Crystal, Space group, Case, Functional, Remark, Mean atomic volume [Å^3/atom], lab value
hafnium trisulphide (HfS3), Cmcm, -, rev-vdW-DF2, -, 20.6, -
MnFeIr2Co2In2, P-4m2, -, PET-OMat-S (machine-learned potential), -, 14.7, -
TlCuO, P21/m, -, r2SCAN, -, 19.2, -
Sc3GaSb4Se4Te8, Pm, -, rev-vdW-DF2, -, 29.0, -
Ca2HfNb3Ir4, C222, at a pressure of 6 GPa, PET-OMat-S (machine-learned potential), -, 20.4, -
RuCu2Al3, P-3m1, -, LAK, -, 13.4, -
TiW2Mo4Al, R3m, R3m order with 75% unlike pairs, PET-OMat-S (machine-learned potential), -, 15.7, -
Al3Cu3SeS5, P31m, -, HSE06, -, 17.0, -
CuAu5In2, Pmm2, (010) in-plane biaxial strain of +2%, r2SCAN, -, 17.9, -
Bi2Te3-type In2Te3, R-3m, -, r2SCAN+D3(BJ), -, 30.8, In2Te3 (F-43m): volume = 35.18 Å³/atom (diffraction)
PbNiO3, Pm-3m, -, AM05+U, -, 10.3, -
Ge4S2SeTe, R3m, R3m order with 30% unlike pairs, PET-MAD-S 1.6 (machine-learned potential), -, 23.5, -
Co4Mg3Ge, P4/mmm, at 10 GPa, PBEsol, -, 11.9, -
Co3Pb, Cmcm, -, PET-OMat-S (machine-learned potential), -, 14.3, -
HfPt2P2, P-3m1, -, PET-OMat-S (machine-learned potential), -, 17.1, -
ZrPt2Sn, P42/mmc, -, r2SCAN+SOC, -, 18.8, -
Hf4Si2CN, P-3m1, -, r2SCAN+D3(BJ)-ATM, -, 15.0, -
Ca2LuPt7P3, I-4m2, -, MACE-MPA-0 (machine-learned potential), -, 17.6, -
AuIn3Bi3, I4mm, -, PET-OMAD-S (machine-learned potential), doubtful: it relaxed to a cell whose proportions differ from the given one's by over 8%, 26.2, -
MnCrB4, P6/mmm, -, MS-PBEl, doubtful, 7.7, -
krypton (Kr), P63/mmc, -, r2SCAN+D4, -, 45.8, -
Sr2CaGa2P4, P1, uniaxial [100] strain of +1%, PET-MAD-S 1.6 (machine-learned potential), -, 24.1, -
Ti4AuC2As, P-6m2, uniaxial [11-20] strain of +3%, PBEsol, -, 13.3, -
Li2Ge2S3, C2/m, -, PET-MAD-S 1.6 (machine-learned potential), -, 20.3, -
pentaniobium trisilicide (Nb5Si3), I4/mcm, at a pressure of 8 GPa, PBEsol, -, 15.3, Nb5Si3 (I4/mcm) at ambient pressure: volume = 15.91 Å³/atom (diffraction)
chalcopyrite silver indium ditelluride, -, at a pressure of 4 GPa, MACE-MPA-0 (machine-learned potential), -, 32.1, AgInTe2 (I-42d) at ambient pressure: volume = 33.02 Å³/atom (diffraction)
oxide argyrodite Li6PO5Br, -, (001) in-plane biaxial strain of +1%, PBEsol, -, 11.0, -
Ti3ZnIn2, P4/mmm, -, SG4, -, 17.3, -
Ti2Co, I4/mmm, uniaxial [110] strain of -1.2%, PBEsol, -, 13.7, unstrained Ti2Co (Fd-3m): volume = 12.70 Å³/atom (diffraction)
K3Ag2AuAs2, C2/m, (001) in-plane biaxial strain of +1.2%, PBEsol, -, 27.2, -
Nb2MoCu, P4/mmm, -, PET-MAD-S 1.6 (machine-learned potential), -, 15.9, -
MnFeZn4, Immm, -, HSE06, -, 14.6, -